Relaxed structures from a DFT study of interstitial Co in PbTiO3 (P4mm)

They can include metastable forms and reference structures, such as a clean host or a free molecule. Learned potentials proposed many of the starting structures, and made any amorphous part.

A periodic cell (CoO36Pb12Ti12, charge -1), relaxed in r2SCAN with forces of up to 0.12 eV/Å left:
61
Lattice="7.6846 -3.8423 4.4826 3.8423 7.6846 -4.4826 -3.8423 7.6846 4.4826" pbc="T T T"
O 3.856 5.798 -2.631
Co 4.092 7.69 -2.516
Ti 1.967 9.507 -2.289
Ti 5.792 5.776 -2.24
O 1.908 1.905 -0.622
O 5.813 5.716 -0.47
O 1.886 5.753 -0.521
O 1.897 9.64 -0.51
Pb 0.047 7.694 0.041
Pb 7.636 3.848 0.121
Pb 0.044 3.872 0.109
Pb 3.832 3.855 0.149
Pb 7.737 7.682 0.13
Pb 0.023 11.526 0.085
Pb 3.82 11.539 0.1
Pb 3.821 7.684 0.183
O 7.644 1.781 1.649
O 5.692 -0.01 1.687
O 3.886 2 1.692
O 1.907 3.858 1.711
O 5.827 3.86 1.737
O 3.856 5.747 1.729
O 0.026 5.785 1.693
O 7.668 5.923 1.679
O 1.933 7.704 1.721
O 5.736 7.733 1.713
O 0.012 9.611 1.684
O 3.846 9.677 1.723
O 1.888 11.541 1.696
O 0.026 1.902 1.848
O 2.164 0.01 1.901
O 8.989 3.85 1.972
Ti 5.818 5.793 2.14
Ti 1.912 9.635 2.145
Ti 5.769 9.627 2.089
Ti 1.967 1.926 2.25
Ti 5.8 1.924 2.156
Ti 9.642 2.033 2.184
Ti 1.932 5.774 2.16
O 5.823 -1.994 3.878
O 5.837 1.91 3.924
O -1.946 5.818 3.859
O 1.906 5.789 3.921
O 5.839 5.808 3.911
O 1.886 9.614 3.908
O 5.846 9.702 3.871
O 1.979 1.993 4.013
Pb 3.88 3.858 4.548
Pb 0.028 7.72 4.58
Pb 3.887 7.709 4.594
O 3.875 1.913 6.127
O 1.979 3.86 6.107
O 5.746 3.862 6.142
O 3.85 5.809 6.124
O 5.807 7.711 6.144
O 5.827 0.001 6.16
O 0.026 5.685 6.169
Ti 5.807 1.901 6.569
Ti 1.905 5.778 6.582
Ti 5.797 5.815 6.569
Pb 3.847 3.855 8.439

A periodic cell (CoO36Pb12Ti12, atomic moments summing to 1.1 μB), relaxed in r2SCAN with forces of up to 0.11 eV/Å left:
61
Lattice="7.6846 -3.8423 4.4826 3.8423 7.6846 -4.4826 -3.8423 7.6846 4.4826" pbc="T T T"
O 3.853 5.688 -2.653
Co 3.847 7.683 -2.476
Ti 5.771 5.772 -2.256
O 1.887 1.906 -0.63
O 1.881 5.712 -0.503
O 5.829 5.719 -0.493
O 1.885 9.67 -0.498
Pb 0.039 3.841 0.118
Pb 7.699 3.855 0.117
Pb 0.024 7.698 0.112
Pb 7.718 7.665 0.11
Pb 0.022 11.56 0.098
Pb 3.826 11.555 0.112
Pb 3.851 3.845 0.159
Pb 3.84 7.678 0.224
O 5.764 0.02 1.665
O 3.863 1.948 1.723
O 7.689 1.905 1.688
O 1.94 3.855 1.74
O 5.793 3.851 1.732
O 0.018 5.765 1.706
O 3.862 5.762 1.745
O 7.705 5.783 1.702
O 1.917 7.701 1.727
O 5.795 7.699 1.709
O 0.011 9.629 1.698
O 3.853 9.631 1.714
O 1.943 11.544 1.703
O 2.014 0.015 1.814
O 0.018 2.002 1.822
O 9.525 3.852 1.831
Ti 5.779 9.623 2.076
Ti 1.937 1.931 2.246
Ti 5.787 1.93 2.166
Ti 9.612 1.927 2.215
Ti 1.928 5.771 2.174
Ti 5.803 5.771 2.161
Ti 9.621 5.775 2.222
Ti 1.922 9.641 2.155
O 5.826 -1.966 3.844
O 5.856 9.692 3.845
O 5.817 1.904 3.927
O -1.971 5.83 3.855
O 1.915 5.798 3.935
O 5.826 5.794 3.924
O 1.921 9.641 3.917
O 1.961 1.952 4.008
Pb 3.863 3.863 4.531
Pb -0.006 7.723 4.594
Pb 3.853 7.725 4.577
O 3.869 1.94 6.109
O 1.94 3.867 6.107
O 5.774 3.861 6.13
O 3.852 5.783 6.108
O 5.762 0.01 6.179
O 0.006 5.766 6.165
O 5.756 7.701 6.154
Ti 5.791 1.917 6.568
Ti 1.911 5.793 6.557
Ti 5.786 5.806 6.564
Pb 3.853 3.864 8.421

A periodic cell (CoO36Pb12Ti12, charge -1), relaxed in r2SCAN with forces of up to 0.19 eV/Å left:
61
Lattice="7.6846 -3.8423 4.4826 3.8423 7.6846 -4.4826 -3.8423 7.6846 4.4826" pbc="T T T"
Pb 3.814 7.693 -4.408
O 3.849 5.805 -2.819
Ti 5.777 5.772 -2.397
O 1.946 1.901 -0.615
O 1.95 5.798 -0.63
O 5.821 5.866 -0.629
O 1.991 9.625 -0.553
Pb 0.041 3.844 0.059
Pb 3.84 3.843 0.074
Pb 7.706 3.84 0.074
Pb -0.008 7.656 0.111
Pb 3.805 7.679 0.077
Pb 3.849 11.505 0.069
Pb 0.025 11.514 0.173
O 1.964 -0.013 1.584
O 5.761 -0.011 1.618
O 0.03 1.825 1.643
O 3.84 1.909 1.604
O 5.763 3.817 1.633
O 3.803 5.661 1.619
O 7.683 1.913 1.679
O 1.888 3.811 1.651
O 9.581 3.863 1.669
O 0.051 5.821 1.66
O 1.987 7.685 1.701
O 0.018 9.56 1.682
O 3.814 9.69 1.659
O 1.903 11.543 1.718
O 7.693 5.754 1.832
O 5.422 7.676 1.997
Co 7.267 7.658 2.02
Ti 1.901 1.898 2.079
Ti 5.776 1.936 2.058
Ti 9.608 1.954 2.087
Ti 1.933 5.747 2.129
Ti 1.955 9.599 2.139
Ti 5.721 5.744 2.207
Ti 9.583 5.815 2.155
Ti 5.738 9.601 2.223
O 5.716 -1.909 3.845
O 1.962 1.808 3.847
O 5.723 1.915 3.836
O -1.862 5.698 3.938
O 1.972 5.733 3.895
O 1.967 9.597 3.904
Pb 3.902 0.002 4.034
O 5.662 5.598 3.984
O 5.673 9.734 3.998
Pb 0.013 7.668 4.508
Pb 3.869 3.832 4.568
Pb 3.876 7.675 4.571
O 6.069 -0.008 6.107
O 1.943 3.843 6.149
O 0.012 5.743 6.105
O 5.753 3.804 6.177
O 3.851 5.749 6.171
O 5.774 7.68 6.159
O 3.865 1.885 6.309
Ti 5.755 1.848 6.649
Ti 1.94 5.728 6.551
Ti 5.773 5.729 6.586

A periodic cell (CoO69Pb23Ti23, charge +2, atomic moments summing to 1 μB), relaxed in r2SCAN:
116
Lattice="-11.5269 3.8423 0 0 -11.5269 4.4826 -3.8423 7.6846 8.9651" pbc="T T T"
O -5.771 0.006 1.649
O -3.844 -1.895 1.676
O -9.641 0.016 1.671
O -7.694 1.937 1.668
O -3.839 1.903 1.669
O -1.893 -0.004 1.779
O -11.532 2.006 1.784
Co -11.529 3.838 1.829
O -9.637 3.836 1.775
Ti -9.619 -1.921 2.109
Ti -5.784 -1.913 2.121
Ti -5.768 1.914 2.12
Ti -1.993 -1.967 2.186
Ti -9.549 1.872 2.179
Ti -1.985 1.957 2.177
O -9.637 -5.8 3.798
O -5.776 -5.787 3.873
O -1.895 -5.787 3.874
O -9.635 -1.952 3.869
O -1.984 -1.978 3.94
O -5.778 -1.932 3.879
O -9.556 1.865 3.933
O -5.77 1.905 3.875
O -1.977 1.957 3.93
O -9.562 5.804 3.93
Pb -7.676 -7.684 4.531
Pb -11.527 -3.823 4.531
Pb -3.85 -7.675 4.554
Pb -3.852 -3.856 4.597
Pb -7.669 -3.84 4.563
Pb -11.533 -0.011 4.594
Pb -7.68 -0.021 4.592
Pb -3.861 -0.021 4.599
Pb -7.702 3.812 4.573
Pb -3.856 3.822 4.558
Pb -11.537 3.829 4.731
O -5.76 -7.699 6.134
O -11.527 -1.935 6.144
O -5.774 3.825 6.144
O -13.453 7.675 6.146
O -1.889 -7.709 6.154
O -7.688 -5.797 6.153
O -3.835 -5.798 6.169
O -9.636 -3.869 6.152
O -5.774 -3.868 6.171
O -1.928 -3.862 6.19
O -7.695 -1.957 6.16
O -3.857 -1.946 6.192
O -9.604 -0.016 6.182
O -5.77 -0.017 6.181
O -11.531 1.904 6.198
O -7.683 1.906 6.175
O -3.856 1.92 6.168
O -13.466 3.833 6.2
O -9.6 3.838 6.19
O -11.532 5.764 6.19
O -7.694 5.766 6.151
O -11.527 -5.857 6.253
Ti -5.794 5.732 6.537
Ti -5.754 -5.787 6.617
Ti -1.911 -5.776 6.622
Ti -9.611 -1.927 6.613
Ti -5.776 -1.937 6.632
Ti -1.937 -1.942 6.637
Ti -9.592 1.906 6.625
Ti -5.768 1.911 6.619
Ti -13.471 5.771 6.615
Ti -9.6 5.781 6.612
Ti -9.543 -5.727 6.658
O -5.718 5.811 8.301
O -13.49 9.65 8.298
O -5.774 -5.793 8.375
O -13.432 -1.948 8.38
O -9.615 -1.938 8.369
O -5.78 -1.929 8.391
O -13.453 1.909 8.396
O -9.581 1.922 8.385
O -5.752 1.947 8.379
O -13.483 5.802 8.375
O -9.589 5.797 8.375
Pb -11.512 -3.856 9.049
Pb -7.693 -3.834 9.039
Pb -3.842 -3.844 8.961
Pb -11.505 0.004 9.027
Pb -7.703 0.024 9.032
Pb -3.844 0.016 9.015
Pb -7.695 3.839 9.046
Pb -3.847 3.83 9.013
Pb -11.505 3.866 9.034
Pb -11.521 7.679 9.032
Pb -7.698 7.682 9.018
O -3.843 -5.748 10.609
O -9.603 -3.837 10.648
O -5.742 -3.844 10.607
O -11.515 -1.921 10.617
O -7.696 -1.916 10.617
O -3.842 -1.932 10.597
O -13.463 0 10.6
O -9.601 0.008 10.629
O -5.767 0.018 10.61
O -11.509 1.932 10.602
O -7.676 1.945 10.633
O -3.846 1.923 10.612
O -13.447 3.861 10.597
O -9.605 3.858 10.626
O -5.736 3.862 10.641
O -11.539 5.787 10.626
Ti -13.419 -1.948 11.016
Ti -5.792 -1.886 11.006
Ti -13.413 1.955 10.998
Ti -9.604 -1.914 11.08
Ti -9.595 1.926 11.077
Ti -5.755 1.923 11.079
Pb -3.848 -3.834 12.621
O -5.72 -1.962 12.771
O -9.605 -1.916 12.843

A periodic cell (CoO69Pb23Ti23, atomic moments summing to 1.1 μB), relaxed in r2SCAN:
116
Lattice="-11.5269 3.8423 0 0 -11.5269 4.4826 -3.8423 7.6846 8.9651" pbc="T T T"
O -3.847 -1.943 1.677
O -9.59 -0.006 1.677
O -5.754 -0.007 1.675
O -7.681 1.902 1.674
O -3.852 1.938 1.674
O -2.017 -0.004 1.806
O -11.529 1.828 1.809
O -9.523 3.839 1.794
Co -11.535 3.834 1.979
Ti -9.603 -1.913 2.126
Ti -5.756 -1.926 2.134
Ti -5.767 1.917 2.13
Ti -1.927 -1.927 2.208
Ti -9.604 1.915 2.201
Ti -1.928 1.92 2.197
O -9.656 -5.81 3.823
O -5.777 -5.776 3.884
O -1.917 -5.765 3.891
O -9.612 -1.928 3.885
O -5.755 -1.93 3.893
O -5.768 1.915 3.89
O -1.976 -1.974 3.969
O -9.557 1.871 3.962
O -1.971 1.966 3.958
O -9.568 5.802 3.959
Pb -7.687 -7.684 4.59
Pb -3.843 -7.691 4.597
Pb -7.69 -3.85 4.592
Pb -3.851 -3.853 4.593
Pb -11.526 -3.842 4.586
Pb -11.532 -0.012 4.595
Pb -7.682 -0.01 4.583
Pb -3.852 -0.008 4.594
Pb -7.697 3.827 4.578
Pb -3.853 3.825 4.556
Pb -11.533 3.837 4.678
O -5.782 -7.686 6.154
O -1.938 -7.687 6.154
O -7.688 -5.751 6.153
O -3.855 -5.772 6.172
O -1.93 -3.859 6.186
O -9.594 -3.845 6.154
O -5.769 -3.845 6.173
O -11.529 -1.934 6.161
O -7.684 -1.926 6.16
O -3.852 -1.933 6.187
O -9.602 -0.016 6.175
O -5.76 -0.004 6.173
O -11.528 1.904 6.185
O -7.681 1.909 6.172
O -3.853 1.928 6.171
O -13.464 3.839 6.187
O -9.598 3.838 6.183
O -5.774 3.837 6.157
O -11.53 5.772 6.184
O -7.686 5.768 6.163
O -13.456 7.684 6.159
O -11.53 -5.683 6.273
Ti -5.78 -5.768 6.617
Ti -1.926 -5.783 6.619
Ti -9.605 -1.935 6.616
Ti -5.772 -1.923 6.624
Ti -1.931 -1.936 6.623
Ti -9.595 1.906 6.618
Ti -5.767 1.919 6.621
Ti -13.463 5.771 6.618
Ti -9.6 5.774 6.618
Ti -5.776 5.754 6.554
Ti -9.608 -5.765 6.68
O -5.7 5.823 8.321
O -13.512 9.659 8.32
O -5.789 -5.778 8.377
O -13.441 -1.949 8.379
O -9.609 -1.937 8.374
O -5.779 -1.914 8.384
O -13.447 1.916 8.382
O -9.594 1.912 8.376
O -5.762 1.925 8.38
O -13.462 5.779 8.376
O -9.597 5.775 8.376
Pb -7.7 -3.837 9.042
Pb -3.845 -3.841 8.996
Pb -11.515 -0.001 9.036
Pb -3.841 0.02 9.038
Pb -11.508 3.859 9.05
Pb -11.519 -3.851 9.059
Pb -7.698 0.017 9.053
Pb -7.679 3.846 9.08
Pb -3.843 3.846 9.076
Pb -11.53 7.689 9.078
Pb -7.692 7.683 9.077
O -3.844 -5.76 10.585
O -5.763 -3.839 10.586
O -11.524 -1.925 10.635
O -7.692 -1.911 10.636
O -3.844 -1.913 10.575
O -13.447 0.001 10.578
O -9.614 -0.001 10.635
O -5.765 0.01 10.627
O -11.522 1.921 10.616
O -7.689 1.914 10.643
O -3.842 1.924 10.64
O -9.609 3.837 10.635
O -5.78 3.836 10.646
O -13.442 3.853 10.615
O -11.519 5.759 10.636
O -9.6 -3.836 10.654
Ti -13.439 -1.933 11.035
Ti -5.778 -1.903 11.03
Ti -13.435 1.94 11.021
Ti -9.607 -1.918 11.097
Ti -9.605 1.918 11.09
Ti -5.763 1.93 11.097
O -5.711 -1.974 12.797
Pb -3.845 -3.835 12.88
O -9.608 -1.919 12.855

A periodic cell (CoO36Pb12Ti12, charge +3, net moment 2 μB), relaxed in HSE06 with forces of up to 0.23 eV/Å left:
61
Lattice="7.6846 -3.8423 4.4826 3.8423 7.6846 -4.4826 -3.8423 7.6846 4.4826" pbc="T T T"
O 3.846 5.881 -2.669
Co 3.845 7.684 -2.658
Ti 5.844 5.68 -2.285
O 1.906 1.912 -0.692
O 1.846 5.648 -0.561
O 5.857 5.65 -0.563
O 1.844 9.697 -0.553
Pb 0.013 11.552 0.04
Pb 0.031 3.821 0.078
Pb 3.865 3.848 0.141
Pb 7.667 3.834 0.086
Pb 0.02 7.682 0.113
Pb 7.68 7.679 0.105
Pb 3.851 11.513 0.098
Pb 3.821 7.642 0.308
O 5.779 0.037 1.618
O 3.828 1.88 1.742
O 7.702 1.948 1.699
O 5.748 3.82 1.719
O 7.702 5.71 1.709
O 0.015 5.756 1.682
O 1.923 7.682 1.732
O 5.766 7.653 1.694
O 0.014 9.61 1.66
O 3.828 9.614 1.679
O 1.895 11.553 1.685
O 1.804 0.003 1.818
O 0.003 1.8 1.82
O 1.882 3.818 1.767
O 9.725 3.841 1.824
O 3.833 5.739 1.751
Ti 1.897 9.622 2.138
Ti 5.751 9.587 2.062
Ti 9.525 1.841 2.203
Ti 5.776 1.917 2.167
Ti 2.004 1.994 2.247
Ti 5.778 5.728 2.174
Ti 1.895 5.762 2.187
Ti 9.523 5.835 2.213
O 5.8 -1.925 3.777
O -1.95 5.806 3.801
O 5.823 9.663 3.782
O 5.804 1.868 3.891
O 1.887 5.802 3.912
O 5.811 5.773 3.896
O 1.911 9.643 3.863
O 1.983 1.962 3.97
Pb 3.865 3.861 4.517
Pb 0 7.722 4.538
Pb 3.819 7.697 4.562
O -0.023 5.817 6.148
O 3.858 5.764 6.141
O 5.805 7.72 6.134
O 5.788 -0.031 6.169
O 3.859 1.941 6.154
O 5.736 3.848 6.166
O 1.956 3.869 6.153
Ti 1.903 5.828 6.537
Ti 5.821 5.809 6.549
Ti 5.818 1.893 6.561
Pb 3.849 3.857 7.989

A periodic cell (CoO36Pb12Ti12, charge +2, net moment 1 μB), relaxed in HSE06 with forces of up to 0.12 eV/Å left:
61
Lattice="7.6846 -3.8423 4.4826 3.8423 7.6846 -4.4826 -3.8423 7.6846 4.4826" pbc="T T T"
O 3.842 5.852 -2.658
Co 3.842 7.682 -2.607
Ti 5.818 5.715 -2.262
O 1.883 1.894 -0.683
O 1.852 5.667 -0.548
O 5.833 5.674 -0.541
O 1.852 9.679 -0.537
Pb 0.026 3.822 0.129
Pb 7.69 3.837 0.131
Pb 0.019 7.681 0.135
Pb 7.685 7.667 0.125
Pb 3.829 11.526 0.124
Pb 0.007 11.555 0.094
Pb 3.852 3.841 0.174
Pb 3.819 7.651 0.3
O 5.769 0.026 1.642
O 3.832 1.903 1.746
O 7.693 1.924 1.699
O 5.762 3.826 1.732
O 7.696 5.737 1.715
O 0.009 5.753 1.698
O 1.913 7.683 1.746
O 5.768 7.663 1.705
O 0.007 9.615 1.678
O 3.827 9.623 1.698
O 1.896 11.555 1.701
O 1.882 0.002 1.836
O 0.002 1.827 1.831
O 1.887 3.817 1.77
O 9.644 3.84 1.842
O 3.832 5.739 1.758
Ti 5.752 9.594 2.065
Ti 5.774 1.916 2.177
Ti 9.544 1.874 2.215
Ti 5.774 5.74 2.182
Ti 1.899 5.76 2.201
Ti 9.544 5.801 2.227
Ti 1.899 9.625 2.161
Ti 1.979 1.96 2.261
O 5.825 -1.962 3.784
O -1.972 5.821 3.811
O 5.845 9.69 3.79
O 5.812 1.868 3.899
O 1.885 5.79 3.925
O 5.815 5.78 3.903
O 1.903 9.645 3.883
O 1.963 1.947 3.983
Pb 3.863 3.859 4.525
Pb -0.038 7.716 4.597
Pb 3.825 7.707 4.574
O 3.858 1.933 6.134
O 1.958 3.861 6.131
O 3.854 5.769 6.122
O 5.787 7.718 6.147
O 5.781 -0.031 6.183
O 5.739 3.847 6.152
O -0.018 5.786 6.166
Ti 1.904 5.811 6.542
Ti 5.8 1.897 6.569
Ti 5.804 5.804 6.555
Pb 3.835 3.86 8.154

A periodic cell (CoO36Pb12Ti12, charge +1), relaxed in HSE06:
61
Lattice="7.6846 -3.8423 4.4826 3.8423 7.6846 -4.4826 -3.8423 7.6846 4.4826" pbc="T T T"
O 3.842 5.771 -2.649
Co 3.838 7.676 -2.588
Ti 5.781 5.738 -2.257
O 1.874 1.889 -0.677
O 1.869 5.686 -0.543
O 5.82 5.694 -0.535
O 1.868 9.663 -0.535
Pb 0.024 3.821 0.147
Pb 7.684 3.839 0.146
Pb 0.015 7.686 0.131
Pb 7.697 7.662 0.129
Pb 3.822 11.538 0.129
Pb 0.009 11.558 0.119
Pb 3.842 3.833 0.185
Pb 3.825 7.662 0.233
O 5.767 0.016 1.645
O 3.831 1.907 1.735
O 7.696 1.919 1.692
O 5.766 3.829 1.722
O 0.002 5.748 1.694
O 3.837 5.744 1.746
O 7.702 5.742 1.705
O 1.904 7.686 1.731
O 5.778 7.672 1.698
O 0.002 9.622 1.682
O 3.834 9.62 1.702
O 1.915 11.55 1.702
O 1.902 -0.001 1.828
O 0 1.897 1.835
O 1.903 3.822 1.754
O 9.616 3.838 1.84
Ti 5.761 9.603 2.066
Ti 5.776 1.915 2.167
Ti 9.582 1.894 2.22
Ti 1.906 5.764 2.185
Ti 5.78 5.753 2.168
Ti 9.583 5.781 2.228
Ti 1.908 9.623 2.155
Ti 1.94 1.937 2.254
O 5.826 -1.97 3.791
O -1.979 5.823 3.812
O 5.846 9.684 3.794
O 5.81 1.874 3.887
O 1.884 5.794 3.906
O 5.815 5.785 3.888
O 1.906 9.637 3.878
O 1.945 1.934 3.975
Pb 3.857 3.857 4.548
Pb -0.024 7.711 4.617
Pb 3.839 7.712 4.586
O 3.858 1.923 6.101
O 5.764 3.848 6.12
O 1.93 3.861 6.098
O 3.849 5.778 6.095
O 5.765 -0.022 6.181
O -0.017 5.783 6.166
O 5.769 7.708 6.15
Ti 1.908 5.791 6.546
Ti 5.784 1.907 6.567
Ti 5.786 5.793 6.559
Pb 3.838 3.857 8.336

A periodic cell (CoO36Pb12Ti12, charge -1), relaxed in HSE06 with forces of up to 0.12 eV/Å left:
61
Lattice="7.6846 -3.8423 4.4826 3.8423 7.6846 -4.4826 -3.8423 7.6846 4.4826" pbc="T T T"
O 3.882 5.816 -2.608
Co 4.048 7.696 -2.513
Ti 1.976 5.932 -2.287
Ti 1.983 9.45 -2.276
Ti 5.791 5.781 -2.242
O 1.902 1.91 -0.658
O 5.813 5.738 -0.515
O 1.879 5.774 -0.548
O 1.883 9.61 -0.536
Pb 7.598 3.848 0.137
Pb 0.041 3.889 0.147
Pb 0.047 7.695 0.082
Pb 0.03 11.506 0.119
Pb 3.821 11.533 0.131
Pb 3.826 3.861 0.174
Pb 3.822 7.682 0.204
Pb 7.756 7.67 0.173
O 7.627 1.779 1.642
O 5.686 -0.02 1.681
O 3.88 1.989 1.687
O 1.917 3.856 1.711
O 5.811 3.857 1.726
O 3.856 5.749 1.724
O 0.027 5.779 1.697
O 7.654 5.919 1.673
O 1.941 7.703 1.719
O 5.74 7.74 1.736
O 0.013 9.615 1.681
O 3.851 9.676 1.719
O 1.895 11.543 1.689
O 2.126 0.011 1.865
O 0.052 1.893 1.881
O 8.909 3.846 1.977
Ti 5.823 5.798 2.148
Ti 1.914 9.633 2.144
Ti 5.774 9.627 2.097
Ti 5.801 1.918 2.154
Ti 1.936 5.778 2.166
Ti 1.969 1.923 2.256
O 5.838 -2.002 3.841
O -1.948 5.82 3.834
O 5.855 9.722 3.842
O 5.843 1.907 3.886
O 1.905 5.782 3.887
O 5.848 5.797 3.882
O 1.879 9.609 3.867
O 1.994 1.983 3.979
Pb 3.89 3.857 4.586
Pb 0.039 7.721 4.609
Pb 3.907 7.72 4.635
O 3.88 1.911 6.129
O 1.982 3.861 6.097
O 5.754 3.861 6.136
O 3.855 5.814 6.117
O 5.825 7.718 6.133
O 5.839 -0.002 6.162
O 0.027 5.693 6.165
Ti 5.806 1.897 6.584
Ti 1.91 5.776 6.582
Ti 5.799 5.822 6.575
Pb 3.833 3.861 8.444

A periodic cell (CoO36Pb12Ti12, charge -1), relaxed in HSE06:
61
Lattice="7.6846 -3.8423 4.4826 3.8423 7.6846 -4.4826 -3.8423 7.6846 4.4826" pbc="T T T"
O 3.917 5.711 -2.668
Co 3.73 7.689 -2.535
Ti 1.92 5.721 -2.175
Ti 5.793 5.756 -2.242
Ti 1.929 9.658 -2.174
O 1.88 1.886 -0.673
O 5.813 5.731 -0.518
O 1.889 5.7 -0.39
O 1.882 9.687 -0.393
Pb 0.082 7.703 0.107
Pb 3.823 11.528 0.127
Pb 0.049 3.84 0.166
Pb 7.757 3.845 0.229
Pb 3.865 3.868 0.171
Pb 7.722 7.67 0.159
Pb 0.033 11.562 0.153
Pb 3.829 7.679 0.252
O 5.735 0.001 1.65
O 3.855 1.934 1.696
O 7.643 1.87 1.681
O 1.964 3.848 1.748
O 5.771 3.848 1.736
O 0.023 5.784 1.716
O 3.871 5.772 1.726
O 7.66 5.817 1.7
O 1.947 7.699 1.718
O 5.77 7.715 1.705
O 0.017 9.611 1.708
O 3.864 9.635 1.701
O 1.958 11.549 1.722
O 0.079 1.99 1.805
O 9.461 3.848 1.849
O 1.99 0.012 1.859
Ti 1.927 5.77 2.147
Ti 1.921 9.639 2.134
Ti 5.778 9.623 2.074
Ti 1.958 1.944 2.243
Ti 5.792 1.925 2.156
Ti 5.814 5.772 2.166
O 5.828 -1.963 3.794
O -1.976 5.848 3.815
O 5.859 9.7 3.807
O 5.811 1.902 3.882
O 1.915 5.792 3.876
O 5.83 5.787 3.893
O 1.91 9.616 3.86
O 1.965 1.966 3.969
Pb 3.868 3.872 4.544
Pb -0.019 7.727 4.622
Pb 3.857 7.725 4.613
O 3.856 1.953 6.096
O 1.93 3.869 6.089
O 5.77 3.859 6.087
O 0.001 5.765 6.149
O 3.837 5.774 6.088
O 5.776 7.643 6.128
O 5.784 0.068 6.153
Ti 1.909 5.793 6.546
Ti 5.797 1.928 6.561
Ti 5.795 5.794 6.553
Pb 3.845 3.87 8.371

A periodic cell (CoO36Pb12Ti12, charge +4, net moment 3 μB), relaxed in HSE06:
61
Lattice="7.6846 -3.8423 4.4826 3.8423 7.6846 -4.4826 -3.8423 7.6846 4.4826" pbc="T T T"
O 3.847 5.887 -2.632
Co 3.846 7.683 -2.559
Ti 5.857 5.682 -2.27
O 1.88 1.888 -0.669
O 5.859 5.645 -0.548
O 1.847 5.657 -0.534
O 1.832 9.703 -0.536
Pb -0.004 11.555 0.05
Pb 0.017 3.817 0.088
Pb 3.856 3.827 0.118
Pb 7.667 3.816 0.08
Pb -0.009 7.682 0.089
Pb 7.71 7.681 0.074
Pb 3.843 11.539 0.07
Pb 3.833 7.647 0.399
O 5.795 0.036 1.627
O 3.835 5.762 1.647
O 1.953 7.681 1.639
O 5.741 7.652 1.615
O 3.831 9.59 1.585
O 3.83 1.864 1.742
O 7.704 1.956 1.708
O 5.739 3.815 1.703
O 7.704 5.715 1.703
O 0.011 5.778 1.691
O 0.006 9.591 1.672
O 1.903 11.552 1.688
O 1.889 3.82 1.771
O 1.799 0.001 1.865
O 0.007 1.795 1.866
O 9.734 3.841 1.86
Ti 5.775 9.613 2.02
Ti 5.797 5.702 2.132
Ti 1.876 9.635 2.1
Ti 9.519 1.834 2.228
Ti 5.774 1.909 2.174
Ti 1.875 5.744 2.151
Ti 9.525 5.845 2.229
Ti 2.019 1.997 2.264
O 5.817 9.654 3.746
O 5.82 -1.926 3.792
O -1.963 5.818 3.817
O 1.933 9.615 3.823
O 5.804 1.864 3.896
O 1.908 5.832 3.873
O 5.8 5.781 3.851
O 1.996 1.963 3.987
Pb 3.874 3.884 4.511
Pb 0.005 7.72 4.537
Pb 3.827 7.7 4.548
O 3.856 5.761 6.147
O 5.798 -0.025 6.191
O 3.857 1.928 6.155
O 5.716 3.848 6.172
O 1.954 3.872 6.156
O -0.016 5.824 6.159
O 5.807 7.716 6.162
Ti 5.808 1.905 6.578
Ti 1.907 5.836 6.551
Ti 5.803 5.8 6.572
Pb 3.827 3.858 8.064

A periodic cell (CoO36Pb12Ti12, charge +5), relaxed in HSE06 with forces of up to 0.12 eV/Å left:
61
Lattice="7.6846 -3.8423 4.4826 3.8423 7.6846 -4.4826 -3.8423 7.6846 4.4826" pbc="T T T"
O 3.887 6.234 -2.544
O 3.9 9.23 -2.502
Ti 1.934 9.577 -2.243
Co 4.849 7.707 -1.663
O 6.008 6.384 -0.987
O 1.843 5.867 -0.526
O 1.748 9.552 -0.528
O 1.874 2.078 -0.445
Pb 11.388 3.854 -0.002
Pb 3.936 4.001 -0.019
Pb 7.657 3.909 0.13
Pb -0.073 7.723 0.232
Pb 7.583 7.682 0.185
Pb 3.623 7.694 0.477
O 2.004 0.017 1.264
O 3.9 2.03 1.412
O 5.689 0.007 1.478
O 7.611 5.965 1.554
Ti 2.102 2.012 1.721
O 1.856 3.823 1.74
O 5.793 3.905 1.73
O 9.382 3.914 1.664
O 3.81 5.768 1.701
O 5.665 7.701 1.697
O 3.81 9.641 1.718
Ti 2.086 13.39 1.705
O 7.633 1.881 1.774
O -0.074 5.764 1.803
O 1.891 7.695 1.785
O -0.069 9.559 1.807
O 1.795 11.576 1.763
Ti 5.739 1.892 2.054
Ti 9.567 2.012 2.238
Ti 1.875 5.693 2.184
Ti 5.723 5.76 2.214
Ti 5.738 9.606 2.214
Ti 1.872 9.692 2.193
Ti -1.932 5.713 2.288
Ti -1.966 9.689 2.296
O 2.189 1.325 3.516
O 5.43 -1.541 3.742
O 5.453 1.54 3.766
O 1.941 5.673 3.892
O 5.807 5.783 3.94
O 5.82 9.618 3.933
O 1.926 9.684 3.899
O -2.025 5.63 4.035
Pb 0.164 7.714 4.29
Pb 7.488 0.152 4.496
Pb 0.187 3.713 4.481
Pb 7.575 7.557 4.56
Pb 3.909 7.735 4.636
Pb 3.916 3.844 4.706
O 0.05 5.643 5.898
O 3.833 1.703 6.08
O 5.849 -0.071 6.228
O 2.001 3.792 6.183
O 3.841 5.857 6.271
O 5.855 7.775 6.297
O 5.625 3.793 6.39
Ti 1.894 5.854 6.525
